DFT results

titanium chromium phosphide (TiCrP) [P-62m], (0001) plane strained biaxially by +1.6%
functional: MS-B86bl
cell volume per atom: 12.9 A^3/atom
experiment: unstrained TiCrP (P-62m): volume 12.96 Å³/atom (diffraction)

niobium vanadium silicide (NbV2Si) [Ama2], (100) plane strained biaxially by +1%
functional: optB86b-vdW
theoretical band gap: 0.00 eV

scandium lead tantalum oxide (ScPb2TaO6) [P4/mmm]
functional: vdW-DF-cx
remark: doubtful
reciprocal of the direction-averaged inverse hole effective mass: 0.489 m_0

intermetallic IrRh4 [I4/m]
functional: PBEsol+SOC
electronic density of states near the Fermi level (within about 0.2 eV): 1.260 states/eV per atom

barium aluminum gallium selenide (Ba2Al3GaSe8) [Pm]
functional: HSE06
cell volume per atom: 29.3 A^3/atom

HfSn3S7Se [R3m], -1.6% biaxial strain in the (0001) plane
functional: M06-2X
theoretical minimum direct band gap: 4.021 eV

ordered SrS0.25Se0.75 [P4/mmm]
functional: PBEsol
formation energy from the elements: -2.09 eV/atom

AgLi2PSe4 [I-42m]
functional: WC
cell volume per atom: 22.8 A^3/atom

Ga2Al4P5As [P3m1]
functional: PBEsol
frequency of the lowest Γ-point optical mode (negative values denote imaginary frequencies): 51.74 cm-1
average ε_∞: 9.332
optical absorption threshold at 10 per micron: 2.753 eV
reflectivity R(λ = 589 nm): 32.31 %
refractive index at 589 nm: 3.634
extinction coefficient k at 589 nm: 0.057

C19H15NO6S4 [P-1]
functional: rVV10
remark: without LO-TO splitting
top zone-centre optical mode: 3122 cm-1

cobalt phosphoselenide [P21/c], 12 GPa
functional: r2SCAN
cell volume per atom: 13.8 A^3/atom

Sc2Hf2CoIrCu2 [P-4m2], (100) plane strained biaxially by +4.5%
functional: PBEsol
cell volume per atom: 16.8 A^3/atom

ordered Sn0.625Ge0.375O [P4mm], P4mm ordering, 50% unlike pairs
functional: r2SCAN+rVV10
lattice parameter a: 3.709 Å
unit-cell parameter c: 18.40 Å
ρ: 6.163 g/cm³
⟨d_NN⟩: 2.139 Å

ordered GeSe0.5Te0.5 [P21/m]
functional: r2SCAN+rVV10
lattice parameter a: 4.359 Å
b-axis length: 4.035 Å
unit-cell parameter c: 11.85 Å
ρ: 5.686 g/cm³
⟨d_NN⟩: 2.625 Å
conventional unit-cell parameter β: 99.65 deg

GaAl4BAs6 [P3m1]
functional: HSE06
remark: doubtful: it includes the strain energy of another functional's geometry
formation energy from the elements: -0.41 eV/atom

intermetallic BaLiBi [P63/mmc]
functional: GLLB-SC
remark: doubtful
effective mass of electrons: 0.35 m_0

ordered SnS0.6Te0.4 [Immm]
functional: LDA
cell volume per atom: 26.0 A^3/atom

C4H4S2 [P21]
functional: HLE17
remark: doubtful
reciprocal of the direction-averaged inverse hole effective mass: 5.826 m_0

intermetallic NbMoCo6 [P4/mmm]
functional: MACE-MPA-0 (machine-learned potential)
remark: without LO-TO splitting
top zone-centre optical mode: 212 cm-1

C8H6N2O2Te4 [P-1]
functional: PBEsol+D3(BJ)
electronic density of states near the Fermi level (within about 0.4 eV): 0.098 states/eV per atom

SnP2O6F2 [P-3]
functional: SevenNet-0+D3(BJ) (machine-learned potential)
remark: without LO-TO splitting
top zone-centre optical mode: 1027 cm-1

V4AuAlSi2 [P-6m2]
functional: HSE06
electronic density of states near the Fermi level (within about 0.2 eV): 0.356 states/eV per atom
isotropic shear modulus μ (Hill approximation): 50.59 GPa
Young's modulus E in the Hill approximation: 135.6 GPa
elastic constant C11: 174.5 GPa
elastic constant C12: 118.3 GPa
elastic constant C13: 115.1 GPa

manganese aluminum lead oxide (MnAl2PbO6) [R3]
functional: vdW-DF-cx
remark: not the ground state
maximum local spin moment: 2.681 μB

manganese silicon telluride [P-31c]
functional: PET-OMat-S (machine-learned potential)
remark: not the ground state
formation energy from the elements: -0.10 eV/atom